{"formula": "Al2PAs", "sg": "P-4m2", "xc": "DFT-PBE", "a [Å]": 3.974, "lattice parameter c [Å]": 11.22}
{"formula": "FeBC", "sg": "P6_3mc", "xc": "DFT-PBE", "density of electronic states g(E) within roughly 0.2 eV on either side of the Fermi level [states/eV per atom]": 0.407, "spin polarization near the Fermi level [%]": -25.82, "largest single-site spin moment (m_max) [μB]": 2.552}
{"formula": "M-YTaO4", "sg": "C2/c", "xc": "DFT-PBEsol", "volume per atom [Å^3/atom]": 12, "measured": "YTaO4 (P2/c): volume 12.25 Å³/atom (diffraction)"}
{"formula": "hafnium tungsten nitride HfWN2", "sg": "P-6m2", "xc": "DFT-PBE", "volume per atom [Å^3/atom]": 13}
{"formula": "Co2NiAl", "sg": "I4/mmm", "case": "(100) surface, 3.6 Å film", "xc": "DFT-PBE", "E_vac − EF [eV]": 4.5}
{"formula": "TiTaCoAl3", "sg": "Amm2", "case": "(010) surface, 5.6 Å film", "xc": "DFT-PBEsol", "E_vac − EF [eV]": 4.1}
{"formula": "Al5P2As3", "sg": "I-4m2", "case": "(100) surface, 5.9 Å film", "xc": "DFT-HSE06", "E_vac − E_VBM [eV]": 5.9}
{"formula": "VInLi2Na2O6", "sg": "Cm", "xc": "DFT-PBEsol", "remark": "doubtful", "electron effective mass m* [mₑ]": 4.15}